{"compound": "Laves phase Bi2K", "system": "+3.6% (001) biaxial strain, out-of-plane dimension fixed", "method": "r2SCAN", "remark": "doubtful: the k-mesh, or the interpolation on it, may be too coarse", "energy difference ΔE with respect to the unstrained lattice [meV/atom]": 16.79, "average of the two in-plane principal stresses (tension taken as positive) [GPa]": 1.965}
{"compound": "orthorhombic SZO", "space_group": "Pnma", "method": "PBE", "CBM effective mass [m_0]": 0.68}
{"compound": "ilmenite NaSbO3", "space_group": "R-3", "system": "-0.5% biaxial strain in the (0001) plane", "method": "HSE06", "theoretical min. direct gap [eV]": 4.736, "expt.": "unstrained NaSbO3 (ilmenite, R-3): band gap 3.6 eV"}
{"compound": "hexagonal molybdenum mononitride (MoN)", "space_group": "P63mc", "system": "at 8 GPa", "method": "PBEsol", "DOS within ~0.2 eV of EF [states/eV per atom]": 0.662, "Fermi-surface average of vF [10⁵ m/s]": 3.964}
{"compound": "fcc aluminum", "method": "r2SCAN", "density [g cm⁻³]": 2.813, "mean NN distance [angstrom]": 2.824, "length of lattice vector a [angstrom]": 3.994, "Al-site bond length averaged over the 12 nearest neighbours [angstrom]": 2.824, "expt.": "density 2.7 g/cm³ (cubic, 293 K), a = 4.04 Å (fcc, 298 K)"}
{"compound": "Sc3AlN4", "space_group": "Pm", "system": "+3% uniaxial strain along [100]", "method": "PBE", "CBM effective mass [m_0]": 0.77}
{"compound": "monoclinic ordered Ge1.5Si1.5N4", "space_group": "C2", "system": "+1% [100] uniaxial strain", "method": "PET-MAD-S 1.6 (machine-learned potential)", "atomic volume [Å³ per atom]": 10.4}
{"compound": "tetragonal TiSnEu2O6", "space_group": "P4/mmm", "method": "PBEsol", "length of lattice vector a [angstrom]": 3.978, "c-axis length [angstrom]": 7.925, "density [g cm⁻³]": 7.503, "mean NN distance [angstrom]": 2.112}
{"compound": "orthorhombic ordered Nb0.5Ta0.5Al3", "space_group": "Cmmm", "method": "PBEsol", "Debye characteristic temperature from elastic data [K]": 573.1}
{"compound": "rhombohedral MoHf4N5", "space_group": "R-3m", "method": "MACE-MPA-0 (machine-learned potential)", "lowest zone-center optical phonon frequency (negative if imaginary) [1/cm]": 70.67}
{"compound": "Ba2ScNbO6", "space_group": "Pmm2", "method": "rev-vdW-DF2", "orientationally averaged effective hole mass (harmonic average) [m_0]": 1.695}
{"compound": "Bi4Te3SSe2", "space_group": "Pm", "system": "-3% uniaxial strain along [001], other dimensions held", "method": "PBE+D3(BJ)", "energy difference ΔE with respect to the unstrained lattice [meV/atom]": 4.558, "uniaxial stress σ (positive in tension) [GPa]": -1.689}
{"compound": "rhombohedral Mn2OS", "space_group": "R-3m", "system": "ferromagnetically ordered", "method": "PBE+U", "net spin moment [μB/atom]": 2.48}
{"compound": "rhombohedral AlBN2", "space_group": "R3m", "system": "+1% [0001] uniaxial strain", "method": "PBEsol", "length of lattice vector a [angstrom]": 2.842, "c-axis length [angstrom]": 14.15, "density [g cm⁻³]": 3.310, "mean NN distance [angstrom]": 1.647, "shortest bond length from Al to its first coordination sphere [angstrom]": 1.808, "maximum first-shell Al–neighbour separation r_max [angstrom]": 1.897}
{"compound": "ilmenite-type lithium niobate", "method": "PBEsol", "density [g cm⁻³]": 4.447, "mean NN distance [angstrom]": 1.937, "length of lattice vector a [angstrom]": 5.195, "c-axis length [angstrom]": 14.17, "min. NN distance for Nb [angstrom]": 1.887, "expt.": "a = 5.212, c = 14.356 Å (powder, Powder X-ray Rietveld refinement); LiNbO3 (R3c): density 4700 kg/m³ (single crystal, trigonal 3m)"}
{"compound": "orthorhombic aluminum monoxycarbide (Al2CO)", "space_group": "Ima2", "method": "PBE+D3(BJ)", "atomic volume [Å³ per atom]": 11.4}
{"compound": "rhombohedral AlGaPSb", "space_group": "R3m", "method": "SevenNet-l3i5 (machine-learned potential)", "atomic volume [Å³ per atom]": 25.4}
{"compound": "cubic strontium fluoride", "space_group": "Fm-3m", "system": "+0.8% biaxial strain parallel to (110)", "method": "PBE", "CBM effective mass [m_0]": 0.51}
{"compound": "hexagonal In2CaSbP", "space_group": "P63mc", "method": "PBE", "length of lattice vector a [angstrom]": 4.304, "c-axis length [angstrom]": 18.21, "density [g cm⁻³]": 4.803, "mean NN distance [angstrom]": 2.827}
{"compound": "orthorhombic ordered W0.5Mo0.5", "space_group": "Imma", "system": "+2.4% [010] uniaxial strain", "method": "PBEsol", "maximum first-shell W–neighbour separation r_max [angstrom]": 2.763, "mean ε_trans [%]": -0.675}
{"compound": "monoclinic MnMgSe2", "space_group": "Cm", "system": "+1% biaxial strain parallel to (001)", "method": "PBE", "net spin moment [μB/atom]": 1.25}
{"compound": "Ni4GeSi3", "space_group": "Pm", "method": "SevenNet-l3i5 (machine-learned potential)", "atomic volume [Å³ per atom]": 12.5}
{"compound": "tetragonal Y2SrSi2", "space_group": "P4mm", "system": "-2% [001] uniaxial strain", "method": "SevenNet-0 (machine-learned potential)", "remark": "doubtful: it relaxed to a cell whose proportions differ from the given one's by over 8%", "energy difference ΔE with respect to the unstrained lattice [meV/atom]": 1.400, "uniaxial stress σ (positive in tension) [GPa]": -0.585}
{"compound": "RbKDy2S4", "space_group": "C2/m", "method": "PBE", "atomic volume [Å³ per atom]": 27.1}
{"compound": "orthorhombic VTaN2", "space_group": "Pmm2", "system": "-2% [100] uniaxial strain", "method": "PET-OMAD-S (machine-learned potential)", "atomic volume [Å³ per atom]": 9.5}
{"compound": "KFeGeO4", "space_group": "P31c", "method": "PBE+U", "net spin moment [μB/atom]": 0.00}
{"compound": "NbWTi2O8", "space_group": "Pm", "system": "-1% biaxial strain in the (001) plane", "method": "r2SCAN", "maximum first-shell W–neighbour separation r_max [angstrom]": 2.042, "(001) out-of-plane strain [%]": 1.210}
{"compound": "rhombohedral Al2BiScO6", "space_group": "R3", "system": "+3% biaxial strain parallel to (0001)", "method": "r2SCAN", "orientationally averaged effective hole mass (harmonic average) [m_0]": 1.611, "energy difference ΔE with respect to the unstrained lattice [meV/atom]": 25.41, "average of the two in-plane principal stresses (tension taken as positive) [GPa]": 12.86}
{"compound": "AgSbCl4", "space_group": "P-1", "method": "PBE+D3(BJ)", "length of lattice vector a [angstrom]": 3.350, "lattice parameter b [angstrom]": 6.634, "c-axis length [angstrom]": 7.269, "density [g cm⁻³]": 4.157, "mean NN distance [angstrom]": 2.548}
{"compound": "GaP", "space_group": "P63/mmc", "method": "PBEsol", "density [g cm⁻³]": 5.024, "mean NN distance [angstrom]": 2.554, "length of lattice vector a [angstrom]": 3.562, "c-axis length [angstrom]": 6.058, "min. NN distance for Ga [angstrom]": 2.554, "expt.": "GaP (zincblende, F-43m): density 4.13 g/cm³ (300 K)"}
{"compound": "hexagonal AlCrHfC", "space_group": "P63mc", "method": "PBE", "net spin moment [μB/atom]": 0.21}
{"compound": "orthorhombic AlGaInP3", "space_group": "Imm2", "method": "PET-OMat-S (machine-learned potential)", "lowest zone-center optical phonon frequency (negative if imaginary) [1/cm]": 75.25}